Simulation summary

| Formula | Symmetry | System | observed | Theory | Remark | Calculated E$_{gap}$ [eV] |
|---|---|---|---|---|---|---|
| Ti2PSb | P63/mmc | +1% uniaxial strain along [11-20] | - | HSE06 | - | 0.00 |
| Ge$_3$SeTe$_2$ | Pmmn, No. 59 | (100) plane strained biaxially by -1% | - | LDA | - | 0.40 |
| ZrVS$_3$Se | Pm, No. 6 | -1.5% strain applied along the [010] axis | - | HSE06 | doubtful | 0.22 |
| C$_{38}$H$_{22}$ | P2$_1$/c, No. 14 | - | - | optB88-vdW | - | 1.36 |
| CdSn$_3$Se$_2$Te$_2$ | R3m, No. 160 | - | - | r2SCAN | doubtful: the gap is so narrow that the bands may be crossed or inverted | 0.02 |
| CrVO4-type GaPO$_4$ | Cmcm, No. 63 | - | GaPO4 (P3121): band gap 7.1 eV | evGW0@r2SCAN | - | 6.53 |
| COS | R3m | at 8 GPa | - | rVV10 | - | 3.62 |
| Fe3Sn | P63/mmc | - | - | PBEsol+DMFT | - | 0.00 |
| Mg2ZrNi4Ge | P4/mmm | - | - | HSE06 | - | 0.00 |
| ScPb$_2$TaO$_6$ | P4/mmm, No. 123 | - | - | TPSS | - | 2.08 |
| Cu3As2O8 | P-1 | - | - | r2SCAN | not the ground state | 0.85 |
| Pd$_2$AuTl | P4$_2$/mmc, No. 131 | - | - | SCAN | - | 0.00 |
| AgInSn | C2/m, No. 12 | - | - | r2SCAN+SOC | - | 0.00 |
| LiZn$_2$ScO$_4$ | I$\bar{4}$2m, No. 121 | fixed LiZn$_2$GaO$_4$ cell | - | r2SCAN0 | - | 5.59 |
| Mg2Sn2S3Se | R-3m | - | - | r2SCAN | doubtful: the gap is so narrow that the bands may be crossed or inverted | 0.08 |
| In$_3$PAsSb | Pm, No. 6 | uniaxially strained by -3.6% along [100], zero transverse strain | - | B1WC | - | 0.40 |
| IrRhNi$_2$Al$_4$ | R$\bar{3}$m, No. 166 | - | - | PBEsol | - | 0.00 |
| Cu5Pt7 | P3m1 | on the lattice of Cu5Co7 | - | PBEsol | - | 0.00 |
| Hf$_4$NbS$_8$Te$_2$ | P3m1, No. 156 | -1% strain applied along the [11$\bar{2}$0] axis | - | r2SCAN+rVV10 | - | 0.00 |
| CaMg2Ir | Cmcm | +0.5% biaxial strain in the (001) plane | - | LDA | - | 0.00 |
| HfZrNbSb | I4/mmm, No. 139 | - | - | r2SCAN+D3(BJ)-ATM | - | 0.00 |
| Ta$_2$Sn$_2$S$_7$Se | P3m1, No. 156 | at a pressure of 1 GPa | - | rVV10 | - | 0.00 |
| La2Ir3GaSi4 | P-4m2 | at 1.5 GPa | - | LDA | - | 0.00 |
| Co2Pt3Ni2 | I4mm | +2.4% uniaxial strain along [110] | - | HSE06 | - | 0.00 |